Calculated properties

## Rh2IrZn8 (space group Immm, no. 71), 193Ir Mössbauer spectrum
r²SCAN results
quadrupole splitting (Ir): 1.80 mm/s
field gradient Vzz (Ir): 11.6 ×10²¹ V/m²
field gradient's asymmetry (Ir): 0.21

## Rb3CaCe3S8 (space group R-3m)
r2SCAN+rVV10 results
quadrupole coupling size (Ca): 1.29 MHz
highest NQR line (Ca): 0.277 MHz

## Ba3CaFe2O9 (space group P6_3/mmc, no. 194)
r2SCAN + SOC results
orbital moments (spins along c, Fe): 0.005 μB
orbital moments (spins along a, Fe): 0.003 μB

## AgZnVO4 (space group I-4, no. 82), Co replacing Zn (Co_Zn), at the chemical potentials of the host's decomposition phases
r2SCAN with HSE06 band edges results
remark: further charges may be stable
formation energy with Fermi level at valence band top (charge +2): -0.56 eV
formation energy with Fermi level at valence band top (charge +1): -0.29 eV
formation energy with Fermi level at valence band top (charge 0): 1.02 eV

## amorphous Al0.7Y0.3O1.5 on GaN
r²SCAN results
remark: a learned potential made the glass
insulator density: 3.710 g/cm³
insulator's optical permittivity: 3.046

## Ba5As3 (space group P6_3/mcm, no. 193)
r2SCAN+rVV10 results
energy above hull: 0.0 meV/atom
cohesive energy: 3.83 eV/atom
density: 5.12 g/cm³

## La2HgO2S2 (space group P4_2/nmc, no. 137)
r²SCAN results
field gradient's asymmetry (La): 0.02
field gradient Vzz (Hg): -5.59 ×10²¹ V/m²
field gradient's asymmetry (Hg): 0.00

## Sr2AuIn7 (space group P-4m2, no. 115)
r²SCAN results
field gradient Vzz (Au): -12.5 ×10²¹ V/m²
field gradient's asymmetry (Au): 0.00

## TlFe2AuCl8 (space group P-1, no. 2)
r2SCAN+U+rVV10 results
net magnetic moment: 0.00 μB/atom

## Rb3AuI2 (space group Immm, no. 71)
r2SCAN+rVV10 results
field gradient Vzz (Au): 1.13 ×10²¹ V/m²
field gradient's asymmetry (Au): 0.19
quadrupole coupling size (Au): 15.0 MHz
highest NQR line (Au): 7.55 MHz

## SrCaSn2O6 (space group Pmn21), holes
HSE06 + SOC results
Seebeck coefficient at 600 K (doping 1e+18 per cm³): 786 μV/K
Seebeck coefficient at 600 K (doping 1e+19 per cm³): 588 μV/K
Seebeck coefficient at 600 K (doping 1e+20 per cm³): 390 μV/K
Seebeck coefficient at 600 K (doping 1e+21 per cm³): 198 μV/K

## ilmenite-type zinc metatitanate (space group R-3, no. 148), Al replacing Zn (Al_Zn), at the chemical potential limit most favorable to the defect
r2SCAN with HSE06 band edges results
remark: further charges may be stable
formation energy with Fermi level in mid gap: -0.40 eV

## Bi(0001) on TiO2(110) (rutile structure)
r2SCAN+rVV10 results
remark: this method failed a lab check: a work of adhesion's change between two substrates
work of separation: 0.38 J/m²
work of adhesion (at most twice the metal's surface energy): 0.38 J/m²

## Bi2O2Se(112) (I4/mmm) grown on Ba2HfS4(110) (I4/mmm)
r2SCAN+rVV10 with HSE06 band edges results
conduction offset (film less substrate): -0.62 eV

## La2IrB10 (space group Pbam, no. 55)
r²SCAN results
quadrupole coupling size (Ir): 111 MHz
highest NQR line (Ir): 58.3 MHz

## AgCuIn2Se4 (space group I-42m, no. 121)
GW (G0W0 from HSE06) results
computed least direct gap: 0.90 eV
measured: AgCuIn2Se4 (alloy, I-42d): band gap 1.09 eV (film, 300 K, optical transmission)

## yttrium carbonate (space group I2_13, no. 199), O self-interstitial (O_i)
r2SCAN with HSE06 band edges results
transition level above valence band (-1/-2): 4.20 eV
transition level below conduction band (-1/-2): 3.53 eV

## YRhIr2B (space group P4/mmm, no. 123)
r²SCAN results
field gradient Vzz (Rh): -0.85 ×10²¹ V/m²
field gradient Vzz (Ir): -14.8 ×10²¹ V/m²
field gradient's asymmetry (Ir): 0.35

## Zr3GeO8 (space group I-42m, no. 121), Sb replacing Ge (Sb_Ge), at the chemical potential limit most favorable to the defect
r2SCAN with HSE06 band edges results
formation energy with Fermi level at valence band top (charge +1): -2.12 eV
formation energy with Fermi level at valence band top (charge 0): 2.08 eV
formation energy with Fermi level at valence band top (charge -1): 5.89 eV

## AgMnTeO6 (space group P-31c, no. 163)
HSE06 results
computed band gap: 0.45 eV

## Co3Pt (space group C2/m, no. 12)
r²SCAN results
field gradient Vzz (Pt): -8.18 ×10²¹ V/m²
field gradient's asymmetry (Pt): 0.93

## stannite Cu2HgSiTe4 (space group I-42m, no. 121), neutral Si monovacancy (V_Si), in the silicon-rich limit
r2SCAN+rVV10 results
remark: ends as Cu on Si's site, 4.2 Å from a vacancy of Cu
formation energy: 0.81 eV

## CuBSe2 (space group C2/m, no. 12), at 600 kelvin
r²SCAN results
frequency below which heat is carried in 100 nm grains (90%): 216 cm-1

## amorphous Ge37Sb22Te41
r2SCAN with HSE06's shift results
remark: a learned potential made the glass; this method failed a lab check: Tauc gap, between like materials
computed Tauc gap: 0.378 eV